{"formula": "SbTeI", "sg": "R3m, no. 160", "xc": "r2SCAN+D4", "volume [Å³ per atom]": 37.4, "experimental value": "SbTeI (C2/m): volume = 34.63 Å³/atom (diffraction)"}
{"formula": "LiAl2", "sg": "I4/mmm", "xc": "DFT (r2SCAN)", "volume [Å³ per atom]": 16.5}